First-principles data

1. LaLi2In (No. 225): PBE (remark: without LO-TO splitting) highest optical phonon frequency at Γ 329 cm⁻¹
2. LiNbTeO6 (No. 146): PBE wavenumber of the lowest-lying optical phonon at the Brillouin zone centre (negative if imaginary) 159.4 cm⁻¹, relative permittivity εr (electronic contribution, averaged over directions) 5.272, orientationally averaged refractive index in the long-wavelength limit 2.296, optical birefringence (extraordinary minus ordinary) 0.056
3. Sc2GeSiO7 (No. 8), at the lattice parameters of In2GeSiO7: PBEsol average nearest-neighbor distance ⟨dNN⟩ 1.769 Å, average distance from the Sc site to its 6 nearest neighbors 2.148 Å
4. Sn2GeTe3 (No. 164), +1.2% [1-100]/[0001] shear strain: PET-OMat-S (machine-learned potential) strain energy 0.587 meV per atom, shear stress 0.494 GPa
5. In3AlGa2N6 (No. 157): B3LYP calculated VBM–CBM gap 2.1 eV
6. Ni3SO6 (No. 146), in the ferromagnetic phase: PBEsol+U highest spin moment of any atom 1.792 μB
7. TiHfC2 (No. 166): PBEsol theoretical density 9.379 g/cc, average nearest-neighbor distance ⟨dNN⟩ 2.211 Å, unit-cell edge length a 3.159 Å, lattice parameter c 15.39 Å, average distance from the Hf site to its 6 nearest neighbors 2.268 Å
8. LiAg2Sb (No. 225): PBE calculated VBM–CBM gap 0.0 eV
9. Al4P3Sb (Amm2): r2SCAN cell volume per atom 23 Å³/atom
10. NaPAsI (No. 25), at the lattice parameters of AgPAsI: PBEsol density of states within about 0.2 eV of the Fermi energy 0.283 states/eV per atom, average electron speed at the Fermi level 7.450 10⁵ m/s
11. anti-Ruddlesden-Popper Ca4Sb2O (No. 139), at the lattice parameters of Ca4Bi2O: r²SCAN+rVV10 wavenumber of the lowest-lying optical phonon at the Brillouin zone centre (negative if imaginary) 47.71 cm⁻¹
12. ThCr2Si2 (No. 139), +2% equibiaxial strain in (001): PBEsol strain component in the direction normal to (001) -1.861 %
13. Ga2Al2As3Bi (Pm), +1% uniaxial strain along [100], other dimensions held: RPBE strain energy 0.819 meV per atom, tension-positive uniaxial stress 0.962 GPa
14. TaNb3N4 (No. 5): PBE calculated VBM–CBM gap 0.4 eV
15. SnSSe, sheet: PBE wavenumber of the lowest-lying optical phonon at the Brillouin zone centre (negative if imaginary) 126.6 cm⁻¹
16. Sc2AlN3 (No. 164), [1-100] axis strained by +3%, remaining dimensions unchanged: MACE-MPA-0 (machine-learned potential) wavenumber of the lowest-lying optical phonon at the Brillouin zone centre (negative if imaginary) 153.4 cm⁻¹
17. ZrHfSiO6 (No. 3), under 1 GPa: optB88-vdW average electron effective mass 0.60 m₀
18. MgSnN2 (No. 160): AM05 Voigt–Reuss–Hill shear modulus 51.37 GPa, VRH-averaged elastic modulus E 133.9 GPa, elastic tensor component C11 209.3 GPa, elastic tensor component C12 85.77 GPa, elastic tensor component C13 53.84 GPa, elastic tensor component C33 215.2 GPa
19. ZrSnS2Se2 (No. 156): PET-OMat-S+D3(BJ) (machine-learned potential) cell volume per atom 24 Å³/atom
20. AgH4YO4 (No. 10), at the lattice parameters of AgH4BiO4: PBE+D3(BJ) calculated minimum direct band gap 1.601 eV
21. SrLaFe2O6 (P4/mmm), spins ferromagnetic: r2SCAN density of states within about 0.2 eV of the Fermi energy 0.186 states/eV per atom, spin polarization P close to the Fermi level 1.85 %, highest spin moment of any atom 3.522 μB
22. Ta2O5 (No. 55): PBE0 calculated minimum direct band gap 5.207 eV; vs expt.: Ta2O5 (Amm2): band gap = 4.0 eV (powder, diffuse reflectance)
23. TiTaO4 (No. 65), uniaxial strain ε = -3% along [010]: PBE density of states within about 0.2 eV of the Fermi energy 0.535 states/eV per atom, spin polarization P close to the Fermi level 59.58 %, highest spin moment of any atom 0.519 μB, strain energy 11.34 meV per atom, tension-positive uniaxial stress -10.47 GPa
24. NiPtS2 (No. 164): MACE-MPA-0 (machine-learned potential) elastic tensor component C11 104.5 GPa, elastic tensor component C12 144.1 GPa, elastic tensor component C13 95.72 GPa, elastic tensor component C33 218.9 GPa, elastic tensor component C44 -26.72 GPa